compound & symmetry & functional & result & experiment \\
\hline
Na$_2$AuCuTe$_2$ & P$\bar{6}$m2 & MACE-MPA-0 (machine-learned potential) & shear modulus (VRH average) 12.13 GPa; Young's modulus E in the Hill approximation 32.61 GPa; elastic stiffness constant C$_{11}$ 98.11 GPa; elastic stiffness constant C$_{12}$ 59.31 GPa; elastic stiffness constant C$_{13}$ 13.26 GPa; elastic stiffness constant C$_{33}$ 28.63 GPa & - \\
TaTiW$_2$ & Fm$\bar{3}$m & SevenNet-0 (machine-learned potential) & shear modulus (VRH average) 37.66 GPa; Young's modulus E in the Hill approximation 106.7 GPa; elastic stiffness constant C$_{11}$ 267.6 GPa; elastic stiffness constant C$_{12}$ 184.4 GPa; elastic stiffness constant C$_{44}$ 35.25 GPa; VRH Poisson's ratio 0.416 & - \\
CaO$_2$ (calcium peroxide) & C2/c & r2SCAN & shear modulus (VRH average) 47.46 GPa; Young's modulus E in the Hill approximation 122.9 GPa; ω$_{max}$(Γ) of the simulation cell 893.7 cm-1; VRH Poisson's ratio 0.295; polycrystalline longitudinal elastic wave velocity v$_l$ 7.227 km/s; isotropic aggregate V$_S$ 3.897 km/s & - \\
In$_6$AlN$_7$ & I$\bar{4}$m2 & PET-MAD-S 1.6 (machine-learned potential) & shear modulus (VRH average) 61.64 GPa; Young's modulus E in the Hill approximation 162.2 GPa; elastic stiffness constant C$_{11}$ 252.0 GPa; elastic stiffness constant C$_{12}$ 62.12 GPa; elastic stiffness constant C$_{13}$ 124.8 GPa; elastic stiffness constant C$_{33}$ 194.8 GPa & - \\
WNb$_3$C$_3$ & R3m & PBEsol & shear modulus (VRH average) 153.8 GPa; Young's modulus E in the Hill approximation 392.9 GPa; elastic stiffness constant C$_{11}$ 511.9 GPa; elastic stiffness constant C$_{12}$ 164.4 GPa; elastic stiffness constant C$_{13}$ 197.7 GPa; elastic stiffness constant C$_{33}$ 508.0 GPa & - \\
LiCa2La3Co3Cu3 & C2 & PET-OMat-S (machine-learned potential) & shear modulus (VRH average) 18.06 GPa; Young's modulus E in the Hill approximation 47.42 GPa; ω$_{max}$(Γ) of the simulation cell 290.8 cm-1; energy of mixing ΔE$_{mix}$ (reference states: CaLaCoCu and LiLaCoCu, both in space group Amm2) 8.580 meV per atom; VRH Poisson's ratio 0.313; polycrystalline longitudinal elastic wave velocity v$_l$ 3.454 km/s & - \\
HfZrZn$_2$ & P4mm & PET-OMAD-S (machine-learned potential) & shear modulus (VRH average) 45.84 GPa; Young's modulus E in the Hill approximation 118.6 GPa; elastic stiffness constant C$_{11}$ 136.6 GPa; elastic stiffness constant C$_{12}$ 62.69 GPa; elastic stiffness constant C$_{13}$ 80.29 GPa; elastic stiffness constant C$_{33}$ 146.4 GPa & - \\
Cd$_2$HgS$_2$Te & I$\bar{4}$m2 & PBEsol & shear modulus (VRH average) 15.18 GPa; Young's modulus E in the Hill approximation 41.58 GPa; elastic stiffness constant C$_{11}$ 80.84 GPa; elastic stiffness constant C$_{12}$ 33.54 GPa; elastic stiffness constant C$_{13}$ 46.67 GPa; elastic stiffness constant C$_{33}$ 61.67 GPa & - \\
CdHgSeTe & P3m1 & PBEsol & shear modulus (VRH average) 13.56 GPa; Young's modulus E in the Hill approximation 37.00 GPa; elastic stiffness constant C$_{11}$ 64.82 GPa; elastic stiffness constant C$_{12}$ 39.06 GPa; elastic stiffness constant C$_{13}$ 31.65 GPa; elastic stiffness constant C$_{33}$ 74.65 GPa & - \\
rock-salt quicklime & Fm$\bar{3}$m & r2SCAN & shear modulus (VRH average) 82.11 GPa; Young's modulus E in the Hill approximation 199.7 GPa; elastic stiffness constant C$_{11}$ 234.6 GPa; elastic stiffness constant C$_{12}$ 58.38 GPa; elastic stiffness constant C$_{44}$ 78.34 GPa & shear modulus 80.59 GPa (lime, 298 K), Young's modulus 200 GPa (ceramic), C11 220.5 GPa (lime, single crystal, 298 K), C12 59 GPa (NaCl type, single crystal, 298 K, adiabatic), C44 81 GPa (single crystal, single-crystal ultrasonics) \\
Sc$_5$Al$_3$N$_8$ & R$\bar{3}$m & PET-MAD-S 1.6 (machine-learned potential) & shear modulus (VRH average) 165.3 GPa; Young's modulus E in the Hill approximation 395.1 GPa; elastic stiffness constant C$_{11}$ 450.5 GPa; elastic stiffness constant C$_{12}$ 112.3 GPa; elastic stiffness constant C$_{13}$ 81.23 GPa; elastic stiffness constant C$_{33}$ 492.3 GPa & - \\
NaNbO$_2$ & P6$_3$/mmc & PBEsol & shear modulus (VRH average) 93.30 GPa; Young's modulus E in the Hill approximation 232.6 GPa; elastic stiffness constant C$_{11}$ 374.0 GPa; elastic stiffness constant C$_{12}$ 109.2 GPa; elastic stiffness constant C$_{13}$ 33.84 GPa & - \\